Calculated properties

Crystal  Space group  Theory  Remark  Result  measured
TaCoIr  P63/mmc  r2SCAN  With all its spins parallel, the crystal lies 4.4 meV per spin above this order in r2SCAN, which is far less than in the model. So its spins don't follow the model, and none of these values can be relied on  paramagnetic Curie–Weiss temperature 74 K  -
YCrS$_3$  Pnma  r2SCAN  -  paramagnetic Curie–Weiss temperature -100 K; speed of the fastest magnons 14 km s⁻¹  -
MnAs3  Pnma  r2SCAN  -  paramagnetic Curie–Weiss temperature 343 K  -
EuAuSb  P6$_3$/mmc  r2SCAN+U  -  paramagnetic Curie–Weiss temperature -12 K  Curie-Weiss temperature -1.5 K (in the basal plane, from the magnetic susceptibility, on a single crystal)
HfMn$_4$In  F$\bar{4}$3m  r2SCAN  -  paramagnetic Curie–Weiss temperature -1000 K  -
VAuGa$_2$  P4/mmm  r2SCAN  -  paramagnetic Curie–Weiss temperature -430 K  -
double perovskite Sr$_2$FeIrO$_6$  C2/m  r2SCAN  -  paramagnetic Curie–Weiss temperature 59 K  -
YMnRuP2  I-4m2  r2SCAN  -  paramagnetic Curie–Weiss temperature -615 K  -
KEuPSe$_4$  Pnma  r2SCAN+U  -  paramagnetic Curie–Weiss temperature 1.2 K  -
Cs$_2$Mn$_2$Cl$_7$  Cmmm  r2SCAN  -  paramagnetic Curie–Weiss temperature 224 K  -
Co$_2$C  Pnnm  r2SCAN  -  paramagnetic Curie–Weiss temperature -46 K  -
CaMn$_2$HfO$_6$  R3  r2SCAN  -  paramagnetic Curie–Weiss temperature 141 K  -
Mn$_2$FeSbO$_6$  P2$_1$/c  r2SCAN  -  paramagnetic Curie–Weiss temperature -356 K  Curie-Weiss temperature -180 K (roughly, fitted between 300 and 500 K, from the magnetic susceptibility, on a polycrystal)
EuTl2  P63/mmc  r2SCAN+U  -  paramagnetic Curie–Weiss temperature -29 K  -
Ti$_3$O$_5$  P1  r2SCAN  -  paramagnetic Curie–Weiss temperature 95 K  -
Ba$_2$Mn$_2$P$_2$N  C2/m  r2SCAN  -  paramagnetic Curie–Weiss temperature -499 K  -
Mg-Cr-Ir compound MgCrIr2  P4/mmm  r2SCAN  -  paramagnetic Curie–Weiss temperature -271 K  -
Sr$_2$GaTiS$_5$  Cmc2$_1$  r2SCAN  -  paramagnetic Curie–Weiss temperature 2.7 K  -
YMnCoC2  I-4m2  r2SCAN  -  paramagnetic Curie–Weiss temperature 72 K  -
Cs$_2$LiVCl$_6$  P$\bar{3}$m1  r2SCAN+U+rVV10  -  paramagnetic Curie–Weiss temperature -3.5 K  -
K$_2$Cr$_3$As$_3$  Amm2  r2SCAN  -  paramagnetic Curie–Weiss temperature -353 K  -
Ba$_3$Fe$_2$NbO$_9$  P$\bar{3}$m1  r2SCAN  -  paramagnetic Curie–Weiss temperature 172 K  -
Ti$_3$Ta  Pmm2  r2SCAN  -  paramagnetic Curie–Weiss temperature -48 K  -
TaV5S2  Immm  r2SCAN  -  paramagnetic Curie–Weiss temperature 6.6 K  -